We ran PBEsol on PbGdV2O5 (P4/mmm) (remark: doubtful) and found that its ρ is 8.457 g/cm3, its average nearest-neighbour interatomic distance is 2.079 Å, its length of lattice vector a is 3.832 Å, its cell length c is 7.306 Å and its mean distance between the gadolinium site and the 8 closest atoms is 2.443 Å.
When AuFeOSe (Cmme) is calculated with SevenNet-0 (machine-learned potential), the V/N is 20.5 Å3/atom.
We ran PBEsol on FeAs (Pnma) (on the lattice of FeP) (remark: doubtful) and found that its density of states within about 0.2 eV of the Fermi energy is 0.321 states/eV per atom.
When AsAuClTl (P3m1) is calculated with rev-vdW-DF2, the V/N is 31.3 Å3/atom.
We ran PBEsol on Ge2N4Sn (Imma) (remark: doubtful) and found that its static relative permittivity is 17.5.
When BaPbAl4Te8 (P422) is calculated with PBE, the V/N is 34.5 Å3/atom.
When Al3CrO6 (R3) is calculated with PBE+U, the V/N is 9.1 Å3/atom.
We ran PBEsol on AlO3Ti (R3c) (uniaxial strain ε = +1% along [1-100]) and found that its length of lattice vector a is 4.995 Å, its cell length c is 13.32 Å, its ρ is 4.286 g/cm3, its average nearest-neighbour interatomic distance is 1.900 Å, its minimum first-shell distance around Ti is 2.003 Å and its maximum first-shell bond length around titanium is 2.088 Å.
We ran PBEsol on Al7As4GaSb4 (Cm) (under biaxial strain of +1.5% in the (100) plane) and found that its hole effective mass (harmonic mean over directions) is 0.174 m_e, its strain energy per atom is 4.737 meV/atom and its mean in-plane stress (negative in compression) is 1.936 GPa.
We ran PBE on Fe6Ge6In (P6/mmm) and found that its net magnetization is 0.00 μB per atom.
We ran revPBE on InN3Sc2 (P-3m1) (at 1.5 GPa) and found that its hole effective mass (harmonic mean over directions) is 0.423 m_e.
We ran AM05 on cubic BaMoO3 (under biaxial strain of +2% in the (110) plane) (remark: doubtful: the k-mesh, or the interpolation on it, may be too coarse) and found that its density of states within about 0.2 eV of the Fermi energy is 0.387 states/eV per atom.
When ordered Ga0.5Al0.5N (P3m1) (under biaxial strain of -0.75% in the (11-20) plane) is calculated with r²SCAN, the electron effective mass is 0.25 m_e.
Experiment gives unstrained INa (Fm-3m) a volume of 33.90 Å³/atom (diffraction). When INa (Fm-3m) (uniaxial strain ε = -4.5% along [111]) is calculated with MACE-MPA-0 (machine-learned potential), the V/N is 34.3 Å3/atom.
When Bi2SSeTe (R3m) (under biaxial strain of +1% in the (0001) plane) is calculated with PBE0@PBE, the calculated direct band gap is 0.611 eV.
We ran MACE-MPA-0 (machine-learned potential) on filled skutterudite LaOs4P12 (Im-3) and found that its formation enthalpy is -0.64 eV atom⁻¹.
When CaFeO4V (Pnma) is calculated with PBE+U, the net magnetization is 0.00 μB per atom.
When B6Mn2Ta (P6/mmm) is calculated with PBEsol, the net magnetization is 0.36 μB per atom.
When PtRu2 (R32) is calculated with PBEsol, the formation enthalpy is 0.06 eV atom⁻¹.
When Mg3Si2Y (P6/mmm) (at 0.5 GPa) is calculated with PBE, the density of states within about 0.2 eV of the Fermi energy is 0.476 states/eV per atom.
We ran r²SCAN on ScTaO4 (I-4m2) (-1.5% uniaxial strain along [100]) and found that its V/N is 13.2 Å3/atom.
When GeSSe (P3m1) is calculated with r²SCAN+rVV10 (remark: doubtful: it includes the strain energy of another functional's geometry), the formation enthalpy is -0.23 eV atom⁻¹.
When ordered W0.5Mo0.5Ru3 (P-6m2) (uniaxial strain ε = -2% along [0001]) is calculated with PBE, the mean strain normal to the load axis is 0.556 %.
When AlAs2Ga4Sb3 (R3m) is calculated with vdW-DF-cx (remark: doubtful: it includes the strain energy of another functional's geometry), the formation enthalpy is -0.19 eV atom⁻¹.
We ran PBEsol on MnO2Zn (Cm) and found that its net magnetization is 0.00 μB per atom.
When TiNb7N8 (Pmmm) is calculated with MACE-MPA-0 (machine-learned potential), the V/N is 10.8 Å3/atom.
We ran PBEsol on CN2Ti2V (C2/m) (under biaxial strain of -1% in the (100) plane) and found that its length of lattice vector a is 5.157 Å, its lattice parameter b is 8.779 Å, its cell length c is 5.087 Å, its ρ is 5.698 g/cm3, its average nearest-neighbour interatomic distance is 2.052 Å and its minimum first-shell distance around Ti is 2.073 Å.
We ran optB88-vdW on ordered Ge1.5Si1.5N4 (P-6) and found that its V/N is 11.6 Å3/atom.
When In3Sn (Cmmm) (under biaxial strain of +1.5% in the (010) plane) is calculated with PBE, the length of lattice vector a is 7.322 Å, the lattice parameter b is 8.939 Å, the cell length c is 3.430 Å, the ρ is 6.852 g/cm3, the average nearest-neighbour interatomic distance is 3.359 Å and the minimum first-shell distance around In is 3.359 Å.
We ran r²SCAN on an isolated sheet of HfMoS6Ti and found that its density of states within about 0.2 eV of the Fermi energy is 0.287 states/eV per atom, its spin polarization around the Fermi energy is 74.38 % and its maximum local spin moment is 1.440 μ_B.
We ran PBE on an isolated sheet of ordered Hg0.5Zn0.5Cl2 (uniaxially strained in-plane by +3%, normal to a shortest lattice vector) and found that its in-plane transverse strain is -2.830 %.
When B2Ga3InN6 (P3m1) is calculated with HSE06@PBE, the calculated E_g is 1.90 eV.